lithium orthothiostannate (#88) / r²SCAN / volume per atom 19.3 Å3/atom
Cu$_4$NaS$_3$ (#166) / r²SCAN / calculated energy band gap 0.00 eV
CoCuLiF$_6$ (#102) / r²SCAN+U / volume per atom 10.6 Å3/atom
spinel Cu$_2$GeO$_4$ (#141) / r²SCAN / maximum local magnetic moment 0.67 μ_B / magnetization 0.00 T / ferromagnetic stabilization energy relative to the lowest competing magnetic order -22 meV per magnetic atom [measured: ordered moment 0.89 μB (for Cu, 2 K, neutron powder diffraction)]
calcite lutetium borate / PBE0 / magnetic moment 0.00 μB per atom
yttria (#51) / r²SCAN / magnetic moment 0.00 μB per atom
CsNa2BP2 (I4/mmm) / G₀W₀@r²SCAN, before the exciton / calculated G₀W₀ quasiparticle gap (excitonic effects neglected) 3.57 eV
MnAgLiTe$_2$ (#43) / r²SCANh / maximum local magnetic moment 4.44 μ_B / magnetization 0.00 T / ferromagnetic stabilization energy relative to the lowest competing magnetic order -54 meV per magnetic atom
γ-lithium iron(III) oxide / r²SCAN+U / enthalpy of formation -1.95 eV per atom [measured: LiFeO2 (alloy, Fm-3m): formation enthalpy -750.7 kJ/mol (solution calorimetry)]
Ba2OBr2 (Ibam) / r²SCAN / crystallographic density D$_x$ 4.70 g/cm³ / energy above the lowest-energy combination of other phases -38 meV per atom / cohesive energy 4.64 eV per atom
NiK$_2$F$_5$ (#123) / HSE06 / enthalpy of formation -2.54 eV per atom
MnCuRb$_2$Br$_6$ (#128) / r²SCAN+U+rVV10 / crystallographic density D$_x$ 4.44 g/cm³ / energy above the lowest-energy combination of other phases 16 meV per atom
OsW$_3$ (#223) / PBE / magnetic moment 0.00 μB per atom
Ni$_2$TaTe$_3$ (#11) / r²SCAN+rVV10 / magnetic moment 0.00 μB per atom
LiLaAg2Sb2 (P-3m1) / PBE / enthalpy of formation -0.64 eV per atom
FeThS3 (Cmcm) / r²SCAN / crystallographic density D$_x$ 6.39 g/cm³ / cohesive energy 5.47 eV per atom
AlGaBe$_2$O$_5$ (#5) / HSE06 / calculated energy band gap 6.44 eV
FeMn$_2$NiO$_6$ (#146) / r²SCAN / magnetic moment 0.00 μB per atom
tetragonal sodium thiophosphate / DD-r²SCANH / calculated energy band gap 4.32 eV [measured: band gap 4.05 eV (powder, UV-vis diffuse reflectance)]
AgBaH$_3$ (#221) / HSE06 / enthalpy of formation -0.31 eV per atom
Ba9Sr11O20 (R-3m) / r²SCAN / enthalpy of formation -2.85 eV per atom
TiHg$_2$LiF$_6$ (#2) / r²SCAN+U / calculated energy band gap 1.27 eV
Mo$_4$Al$_{17}$S$_{32}$ (#160) / r²SCAN / volume per atom 18.2 Å3/atom
GaPtI$_7$ (#2) / r²SCAN+D4 / volume per atom 38.8 Å3/atom
MnVO4 (I41md) / r²SCAN+U / volume per atom 9.6 Å3/atom
IrOsHf$_2$ (#225), NSP calculation / r²SCAN / volume per atom 17.2 Å3/atom
NiTeO$_4$ (#18) / r²SCAN+U / maximum local magnetic moment 1.69 μ_B / magnetization 0.00 T / ferromagnetic stabilization energy relative to the lowest competing magnetic order -7 meV per magnetic atom
AuRbI$_3$ (#12) / HSEsol / enthalpy of formation -0.74 eV per atom
Ba$_2$SiTeS$_3$ (#11) / HSEsol / magnetic moment 0.00 μB per atom
K$_2$BeS$_2$O$_8$ (#5) / HSE06 / volume per atom 14.7 Å3/atom
NaCu2VSe4 (Cc) / r²SCAN+rVV10 / enthalpy of formation -0.70 eV per atom
AuNaSe (#63) / HSE06 / calculated direct gap E$_g$^dir 2.89 eV